| Compound | Symmetry | System | lab value | Method | Remark | Result |
|---|---|---|---|---|---|---|
| In₃Sb | Pmm2, no. 25 | - | - | r2SCAN | doubtful: it includes the strain energy of another functional's geometry | formation energy per atom 0.1 eV/atom |
| NbS₂ (niobium(IV) sulfide) | - | atomically thin sheet | - | PBEsol | - | work function φ 6.1 eV |
| ZrHf₂S₃Se₃ | - | atomically thin sheet | - | HSE06 | - | theoretical minimum direct energy gap 1.619 eV |
| Al₅Co₄NbTi₂ | Pm, no. 6 | -1.5% equibiaxial strain in (100) | - | PBE | - | electronic DOS in a window of about ±0.4 eV centered on the Fermi energy 0.773 states/eV per atom |
| AlLuSc₂O₆ | R3, no. 146 | at the lattice parameters of Ga₂LuAlO₆ | - | r2SCAN | - | theoretical band-gap energy 5.2 eV |
| cubic perovskite rubidium cadmium trichloride | - | at the lattice parameters of CsCdCl₃ | - | PBE | without LO-TO splitting | top zone-centre optical mode 205 cm-1 |
| CdPdLi₂ | Fm3̄m, no. 225 | at the lattice parameters of Li₂PdAg | - | PBEsol+SOC | doubtful | mean Fermi speed 9.241 10⁵ m/s |
| Ca | Im-3m | - | - | r²SCAN+D3(BJ) | doubtful | Drude ħω_p (rms average over x, y and z) 4.830 eV |
| Na₄AsBr | I4/mmm, no. 139 | - | - | LDA | - | lowest zone-center optical phonon frequency (negative if imaginary) 14.04 cm-1 |
| Hf₃PbBa₂O₉ | P4/mmm, no. 123 | P = 4 GPa | - | PBE | - | atomic volume 14 Å3/atom |
| AlAu | R3̄m, no. 166 | - | AlAu (phase not stated): formation enthalpy = -18.5 kcal/mol (298 K) | revPBE+D3(BJ) | - | formation energy per atom -0.3 eV/atom |
| Hf₂S₂SeTe | P3m1, no. 156 | at the lattice parameters of Mo₂S₂SeTe | - | rev-vdW-DF2 | - | average nearest-neighbor distance 2.574 Å; average nearest-neighbor distance at the 6-coordinate Hf site 2.629 Å |
| half-Heusler yttrium palladium bismuthide | - | +2% [110] uniaxial strain | - | PBE | - | density 8.768 g/cm^3; average nearest-neighbor distance 2.901 Å; shortest Bi–neighbor distance in the first coordination shell 2.902 Å; distance from bismuth to the furthest atom in its first coordination sphere 2.937 Å; mean ε_trans -0.552 % |
| CdSnSe₂ | - | atomically thin sheet, uniaxially strained by +3% along a shortest lattice vector, transverse dimensions unchanged | - | HSE06@PBE | - | theoretical minimum direct energy gap 2.129 eV |
| V₂MoHfO₈ | P2, no. 3 | - | - | RPBE | - | electronic DOS in a window of about ±0.4 eV centered on the Fermi energy 0.558 states/eV per atom; spin polarization ratio near the Fermi energy 93.76 %; largest local magnetic moment (spin contribution) 1.632 μ_B |
| Heusler InCu₂Lu | Fm3̄m, no. 225 | - | - | PBEsol | - | electronic DOS in a window of about ±0.2 eV centered on the Fermi energy 0.329 states/eV per atom; mean Fermi speed 7.257 10⁵ m/s |
| Ga2SeS | - | sheet | - | PBEsol+D3(BJ) | doubtful | CBM depth below vacuum 4.2 eV |
| alpha-chromium sesquioxide | - | -1.5% [0001] uniaxial strain | unstrained Cr2O3 (R-3c): volume = 9.66 Å³/atom (diffraction) | rigid-ion Morse (force field) | - | atomic volume 10 Å3/atom |
| Ti₂CaPbO₆ | I4̄2m, no. 121 | - | - | r2SCAN | - | theoretical band-gap energy 2.2 eV |
| Pb₂ZrTiO₆ (lead zirconate titanate 50/50) | P2₁/c, no. 14 | - | - | SevenNet-0+D3(BJ) (machine-learned potential) | without LO-TO splitting | top zone-centre optical mode 777 cm-1 |
| TiZr₂N | P6₃/mmc, no. 194 | - | - | PBE | - | electronic DOS in a window of about ±0.2 eV centered on the Fermi energy 0.889 states/eV per atom |
| ZnSnO₂ | P4/nmm, no. 129 | - | - | LDA | - | atomic volume 14 Å3/atom |
| Zn₄PbS₅ | I4̄m2, no. 119 | - | - | MACE-MPA-0 (machine-learned potential) | - | elastic constant C11 92.87 GPa; elastic constant C12 24.70 GPa; elastic constant C13 50.19 GPa; elastic constant C33 86.07 GPa; elastic constant C44 -146.8 GPa |
| CoNi4Si10 | I4/mmm | - | - | PBEsol | - | electronic DOS in a window of about ±0.4 eV centered on the Fermi energy 0.234 states/eV per atom |
| Pb3SiC2 | P3m1 | at 3 GPa | - | r2SCAN | - | electronic DOS in a window of about ±0.2 eV centered on the Fermi energy 0.286 states/eV per atom |
| La₂S₂Te | P3̄m1, no. 164 | - | - | PBE | - | atomic volume 30 Å3/atom |
| NbTi₂N₃ | C2/m, no. 12 | C2/m ordered phase, 44% dissimilar pairs | - | SevenNet-0 (machine-learned potential) | - | E − E(C2/m order, 50% unlike pairs) -4.407 meV/atom |
| B1 zirconium(III) nitride | - | - | bulk modulus = 248 GPa | SevenNet-l3i5 (machine-learned potential) | - | bulk modulus B_0 240 GPa |
| TiGeC₂ | P6₃mc, no. 186 | - | - | PET-OMat-S (machine-learned potential) | - | elastic constant C44 43.31 GPa; Poisson's ratio (Hill) 0.308; v_L (polycrystal) 7.306 km s⁻¹; shear sound speed (polycrystalline) 3.848 km s⁻¹; elastic Debye temperature θ_D 546.5 K |
| TiZrHf₂S₈ | P2/m, no. 10 | +1.5% [010] uniaxial strain | - | HSE06 | - | theoretical band-gap energy 1.1 eV |
| Te3MoO12 | P4 | on the lattice of W3MoO12 | - | HSE06 | - | theoretical minimum direct energy gap 1.845 eV |
| In₇P₂As₅ | R3m, no. 160 | - | - | GFN1-xTB (tight binding) | - | polycrystalline shear modulus in the Voigt-Reuss-Hill approximation 16.22 GPa; Hill-averaged Young's modulus 44.42 GPa; elastic constant C11 82.17 GPa; elastic constant C12 45.63 GPa; elastic constant C13 41.34 GPa; elastic constant C33 88.14 GPa |